Simulation summary

## Y4AsP2Se [P2/m]
r2SCAN+SOC results
average DOS within approximately ±0.2 eV of the Fermi level: 0.208 states/eV per atom

## HfZr2NbN4 [P3m1, no. 156]
PET-OMat-S (machine-learned potential) results
formation energy per atom: -1.59 eV per atom

## Sn2HgO2Cl2 [C2/m, no. 12]
DFT (LDA) results
remark: doubtful: it relaxed to a cell whose proportions differ from the given one's by over 8%
bulk modulus: 40 GPa

## HfZr3B4 [Cm, no. 8]
MACE-MPA-0 (machine-learned potential) results
formation energy per atom: -0.71 eV per atom

## CoIrGe2 [Pmn21, no. 31], +2% uniaxial strain along [010], other dimensions held
hybrid DFT (HSE06) results
remark: doubtful: it relaxed to a cell whose proportions differ from the given one's by over 8%
average DOS within approximately ±0.2 eV of the Fermi level: 0.197 states/eV per atom
E_strain: 5.987 meV atom⁻¹
uniaxial normal stress (compression negative): 6.807 GPa

## Pd5Al [C2/m]
PET-MAD-S 1.6 (machine-learned potential) results
min. optical phonon freq. at Γ (imag. as negative): 64.48 cm^-1

## TiTeH2 [R-3m, no. 166]
PBEsol+DMFT results
largest paramagnetic-state d-shell local moment at long times: 0.075 μ_B
largest instantaneous d-shell moment m_inst: 1.586 μ_B
m*/m_band: 1.127

## AgNaSn2Cl6 [R3, no. 146]
DFT (r2SCAN) results
min. optical phonon freq. at Γ (imag. as negative): 39.38 cm^-1
mean electronic dielectric constant ε_∞: 3.341
orientationally averaged refractive index in the long-wavelength limit: 1.828
birefringence (n_e − n_o): -0.041

## HfW3B4 [Pmm2]
HISS results
average DOS within approximately ±0.2 eV of the Fermi level: 0.251 states/eV per atom

## MnCuZn6 [P4/mmm, no. 123]
DFT (r2SCAN) results
V/N: 13.5 Å³ per atom

## Cs3RbAs4H4 [P1, no. 1]
DFT-PBEsol results
remark: doubtful: it relaxed to a cell whose proportions differ from the given one's by over 8%
formation energy per atom: -0.30 eV per atom

## Rb3Ag2AuCl6 [C2/m]
DFT-PBEsol results
formation energy per atom: -1.14 eV per atom

## PtNiSi [P3m1, no. 156]
DFT-PBEsol results
min. optical phonon freq. at Γ (imag. as negative): 97.14 cm^-1
ρ_ph(300 K) in the ab plane: 10.84 μΩ-cm
phonon-induced electrical resistivity in the c direction at 300 K: 12.33 μΩ-cm
λ_e-ph: 0.252
electron MFP at 300 K: 11.11 nm
experimental value: PtNiSi (P-62m): resistivity 273 μΩ cm (polycrystal, 300 K, four-probe)

## hcp Au [P63/mmc, no. 194], +0.5% uniaxial strain along [11-20]
HSE12s results
computed energy band gap: 0.00 eV
experimental value: unstrained Au (Fm-3m): band gap 0 eV (a metal, no gap)

## Nb2TaMo3 [P2/m, no. 10]
DFT-PBEsol results
average DOS within approximately ±0.2 eV of the Fermi level: 0.637 states/eV per atom
shear modulus (VRH average): 81.09 GPa
Young's modulus E in the Hill approximation: 218.2 GPa
direction-averaged Drude plasma frequency: 7.598 eV
direction-averaged ρλ: 7.047 10⁻¹⁶ Ω m²
polycrystalline Poisson's ratio ν (Hill average): 0.346

## MoRhAl [Imm2], on the lattice of MoRhCu
HSEsol results
computed energy band gap: 0.00 eV

## ScSnO2 [R-3m, no. 166], on the lattice of InSnO2
hybrid DFT (HSE06) results
average DOS within approximately ±0.2 eV of the Fermi level: 0.111 states/eV per atom

## La2N [P4/mmm, no. 123], on the lattice of La2O
TM results
average DOS within approximately ±0.2 eV of the Fermi level: 0.728 states/eV per atom
average band velocity magnitude at E_F: 4.801 10⁵ m/s

## CoAl2 [I4/mmm]
rSCAN results
average DOS within approximately ±0.2 eV of the Fermi level: 0.499 states/eV per atom
average band velocity magnitude at E_F: 3.127 10⁵ m/s

## TaW4Ti [Cmm2, no. 35]
DFT-PBEsol results
formation energy per atom: -0.01 eV per atom

## LaHgBiO [P4/nmm, no. 129]
DFT (LDA) results
average DOS within approximately ±0.2 eV of the Fermi level: 0.262 states/eV per atom

## Ca3Ni2O5 [Immm, no. 71]
DFT (r2SCAN) results
remark: without LO-TO splitting
ω_max(Γ): 666 cm^-1

## CdZr3N [Pmmm, no. 47]
hybrid DFT (HSE06) results
remark: without LO-TO splitting
ω_max(Γ): 583 cm^-1

## BaMgB2O5 [C2]
r2SCAN+D3(BJ) results
computed energy band gap: 5.12 eV